First-principles data

Compound & Space group & System & Method & Result & measured \\
\hline
SrAl2S2Se2 & No. 66 & constrained to the SrGa2S2Se2 lattice & HSE12 & calculated band gap 4.60 eV & - \\
Ag2PbSe2Te & No. 36 & constrained to the Ag2SnSe2Te lattice & HSE06 & calculated band gap 0.00 eV & - \\
gallium(II) telluride & No. 166 & -0.75% [11-20] uniaxial strain & r2SCAN+D3(BJ) & energy relative to the unstrained cell 0.386 meV/atom; uniaxial stress, positive in tension -0.545 GPa & - \\
ordered Ba0.5Ca0.5Zn0.5Cd0.5 & No. 216 & - & optB88-vdW & density of states within about 0.2 eV of the Fermi level 0.802 states/eV per atom; mean Fermi velocity 4.015 10⁵ m/s & - \\
SnGeS4 & P-42c & - & HSE06 & calculated smallest direct gap 2.338 eV & - \\
CsKPb2O3 (cesium potassium lead oxide) & No. 5 & - & HSE06 & formation energy -1.20 eV/atom & - \\
AlAsSiSe & No. 156 & -1% [11-20] uniaxial strain & rSCAN & calculated band gap 1.33 eV & - \\
CsK2Cu3As2 (cesium potassium copper arsenide) & No. 166 & under 8 GPa & HSE06 & calculated smallest direct gap 1.458 eV & - \\
dihafnium nitride & No. 164 & - & r2SCAN & lattice constant a 3.227 Å; lattice constant c 5.158 Å; density 13.24 g/cm³; mean distance to the nearest neighbour 2.258 Å & - \\
Sc6CoO12 (scandium cobalt oxide) & No. 148 & - & PBEsol+SOC & density of states within about 0.4 eV of the Fermi level 0.482 states/eV per atom; largest spin moment on one atom 1.493 μB; largest orbital moment on one atom, in size 0.042 μB & - \\
CaZrPbO5 (calcium zirconium lead oxide) & No. 2 & +1.2% [100] uniaxial strain & r2SCAN & lowest optical phonon at the zone centre (negative if imaginary) 64.16 cm⁻¹; mean electronic relative permittivity 4.766; long-wavelength refractive index (mean over directions) 2.183 & - \\
magnesium orthostannate & No. 164 & - & PBEsol & static dielectric constant 13.6 & Mg2SnO4 (alloy, Fd-3m): static permittivity = 7.6 (microwave cavity) \\